Simulation summary

## SrSiO$_3$ (strontium metasilicate) in Pm$\bar{3}$m, #221
GGA-PBEsol results
remark: without LO-TO splitting
maximum zone-center phonon frequency (no LO-TO splitting): 625 cm^-1

## Sr$_3$SnO$_4$ in Amm2, #38
r²SCAN results
remark: without LO-TO splitting
maximum zone-center phonon frequency (no LO-TO splitting): 481 cm^-1

## SrRu2GeP in I4mm
GGA-PBEsol results
remark: without LO-TO splitting
maximum zone-center phonon frequency (no LO-TO splitting): 373 cm^-1

## Sc$_4$PSe$_3$ in Pm$\bar{3}$m, #221, +1% biaxial strain in the (111) plane
GGA-PBEsol results
remark: without LO-TO splitting
maximum zone-center phonon frequency (no LO-TO splitting): 289 cm^-1

## Y2C3N6 in C2/m, -3% biaxial strain in the (001) plane
GGA-PBEsol results
remark: without LO-TO splitting
maximum zone-center phonon frequency (no LO-TO splitting): 2102 cm^-1

## Sc$_2$MoGa$_5$ in I4mm, #107
GGA-PBEsol results
remark: without LO-TO splitting
maximum zone-center phonon frequency (no LO-TO splitting): 302 cm^-1

## CuC$_2$N$_3$ (copper(I) dicyanamide) in Cmcm, #63, -2% biaxial strain in the (001) plane
rVV10 results
remark: without LO-TO splitting
maximum zone-center phonon frequency (no LO-TO splitting): 2328 cm^-1
expt.: unstrained CuC2N3 (Cmcm): highest zone-centre phonon = 2294 cm⁻¹ (powder, Raman and infrared spectroscopy)

## HfSe in P$\bar{6}$m2, #187, on the lattice of TiSe
GGA-PBEsol results
remark: without LO-TO splitting
maximum zone-center phonon frequency (no LO-TO splitting): 291 cm^-1

## SrBi$_2$O$_4$ in C2/m, #12, -0.75% biaxial strain in the (100) plane
r²SCAN+D3(BJ) results
remark: without LO-TO splitting
maximum zone-center phonon frequency (no LO-TO splitting): 678 cm^-1

## La2ZnGa in P4/mmm
GGA-PBEsol results
remark: without LO-TO splitting
maximum zone-center phonon frequency (no LO-TO splitting): 122 cm^-1

## LiSr$_2$O$_6$I in R$\bar{3}$, #148
r²SCAN+D4 results
remark: without LO-TO splitting
maximum zone-center phonon frequency (no LO-TO splitting): 741 cm^-1

## SnTiSe$_2$Te$_2$ in P2/m, #10
optB88-vdW results
remark: without LO-TO splitting
maximum zone-center phonon frequency (no LO-TO splitting): 240 cm^-1

## K$_2$Li$_4$BiAs in Pmm2, #25
GGA-PBEsol results
remark: without LO-TO splitting
maximum zone-center phonon frequency (no LO-TO splitting): 422 cm^-1

## AsSBr in P6$_3$mc, #186
rev-vdW-DF2 results
remark: without LO-TO splitting
maximum zone-center phonon frequency (no LO-TO splitting): 320 cm^-1

## Ti3MoCo2 in Fmm2
PET-OMat-S (machine-learned potential) results
remark: without LO-TO splitting
maximum zone-center phonon frequency (no LO-TO splitting): 302 cm^-1

## Au$_2$ZnGeTe$_4$ in I$\bar{4}$, #82
GGA-PBEsol results
remark: without LO-TO splitting
maximum zone-center phonon frequency (no LO-TO splitting): 206 cm^-1

## Pb$_4$Se$_3$Te in Pmmm, #47
GGA-PBEsol results
remark: without LO-TO splitting
maximum zone-center phonon frequency (no LO-TO splitting): 130 cm^-1

## chalcopyrite magnesium germanium phosphide, +2% biaxial strain in the (100) plane, other dimensions held
GGA-PBEsol results
remark: without LO-TO splitting
maximum zone-center phonon frequency (no LO-TO splitting): 361 cm^-1

## InAlSb$_2$ in P$\bar{4}$m2, #115, +1.6% biaxial strain in the (001) plane, other dimensions held
PET-MAD-S 1.6+D3(BJ) (machine-learned potential) results
remark: without LO-TO splitting
maximum zone-center phonon frequency (no LO-TO splitting): 312 cm^-1

## SnGeSi in P-3m1, +1.8% shear strain between [11-20] and [1-100]
r²SCAN results
remark: without LO-TO splitting
maximum zone-center phonon frequency (no LO-TO splitting): 423 cm^-1

## K2TiCl2I4 in C2/m, on the lattice of K2HfCl2I4
PET-OMat-S+D3(BJ) (machine-learned potential) results
remark: without LO-TO splitting
maximum zone-center phonon frequency (no LO-TO splitting): 353 cm^-1

## Pb$_2$FeNbO$_6$ in P4/mmm, #123
GGA-PBEsol results
remark: doubtful; without LO-TO splitting
maximum zone-center phonon frequency (no LO-TO splitting): 595 cm^-1

## Hf$_3$TaCN$_3$ in Pmm2, #25
PET-OMAD-S (machine-learned potential) results
remark: without LO-TO splitting
maximum zone-center phonon frequency (no LO-TO splitting): 660 cm^-1

## YRu$_2$GeAs in I4mm, #107
GGA-PBEsol results
remark: without LO-TO splitting
maximum zone-center phonon frequency (no LO-TO splitting): 296 cm^-1

## CuGaSe$_2$ (copper gallium diselenide) in P4$_2$/m, #84
PET-OMAD-S (machine-learned potential) results
remark: without LO-TO splitting
maximum zone-center phonon frequency (no LO-TO splitting): 315 cm^-1
expt.: CuGaSe2 (chalcopyrite, I-42d): highest zone-centre phonon = 273 cm⁻¹ (single crystal, E mode, Raman)

## TiV$_2$N in P4/nmm, #129
HSE results
remark: without LO-TO splitting
maximum zone-center phonon frequency (no LO-TO splitting): 644 cm^-1

## BaZnSi in P$\bar{6}$m2, #187
GGA-PBEsol results
remark: without LO-TO splitting
maximum zone-center phonon frequency (no LO-TO splitting): 268 cm^-1

## Na$_2$ScAsS$_4$ in P2/m, #10, on the lattice of Na2ScSbS4
GGA-PBEsol results
remark: without LO-TO splitting
maximum zone-center phonon frequency (no LO-TO splitting): 296 cm^-1

## V$_2$Mn in I4/mmm, #139, -1% biaxial strain in the (110) plane
HISS results
remark: without LO-TO splitting
maximum zone-center phonon frequency (no LO-TO splitting): 429 cm^-1

## monoclinic GaTe in C2/m
r²SCAN+D3(BJ) results
remark: without LO-TO splitting
maximum zone-center phonon frequency (no LO-TO splitting): 286 cm^-1
expt.: highest zone-centre phonon = 284 cm⁻¹ (Raman scattering)

## BAlNAs in R3m, #160
PET-OMat-S (machine-learned potential) results
remark: without LO-TO splitting
maximum zone-center phonon frequency (no LO-TO splitting): 976 cm^-1

## chalcopyrite CuInS2 in I-42d, +1% biaxial strain in the (001) plane
r²SCAN results
remark: without LO-TO splitting
maximum zone-center phonon frequency (no LO-TO splitting): 315 cm^-1
expt.: unstrained CuInS2 (I-42d): highest zone-centre phonon = 328 cm⁻¹ (infrared spectroscopy)